{"compound": "hexagonal tantalum diboride", "method": "DFT-LDA", "B_0 [GPa]": 334, "lab value": "bulk modulus 336.3 GPa (AlB2-type hexagonal, powder, equation of state from high-pressure X-ray diffraction)"}